Simulation summary

NiFe2Hf3 (I4/mmm, No. 139), I4/mmm order with 67% unlike pairs | vdW-DF3-opt1 | cell volume per atom: 15.0 Å3/atom
SnAg (Pm-3m, No. 221) | r2SCAN meta-GGA | cell volume per atom: 22.1 Å3/atom
Co4RuNb (F-43m, No. 216) | DFT (PBEsol) | cell volume per atom: 11.9 Å3/atom
Fe3Si (Fm-3m), -1.5% uniaxial strain along [111] | SevenNet-0 (machine-learned potential) | cell volume per atom: 10.9 Å3/atom [observed: unstrained Fe3Si (Fm-3m): volume = 11.24 Å³/atom (diffraction)]
PbTlBr3 (I4/mcm, No. 140) | HSE06 hybrid DFT | cell volume per atom: 38.8 Å3/atom
Lu2AsTe (P-6m2, No. 187) | DFT (PBEsol) | cell volume per atom: 24.4 Å3/atom
Sn4CuAuNi2 (P-3m1, No. 164) | r2SCAN meta-GGA | cell volume per atom: 18.6 Å3/atom
GaInS3 (P61, No. 169), -1% biaxial strain in the (0001) plane | PET-OMAD-S (machine-learned potential) | cell volume per atom: 23.0 Å3/atom
GeTiO3 (I4/m) | SevenNet-0 (machine-learned potential) (remark: doubtful: it relaxed to a cell whose proportions differ from the given one's by over 8%) | cell volume per atom: 15.7 Å3/atom
Pb2Cr (P6222, No. 180) | r2SCAN meta-GGA | cell volume per atom: 26.0 Å3/atom
TaZn7 (Fm-3m) | PET-OMAD-S (machine-learned potential) | cell volume per atom: 14.5 Å3/atom
ordered Mg0.5Cd0.5B2 (Pmma, No. 51) | r2SCAN meta-GGA | cell volume per atom: 10.3 Å3/atom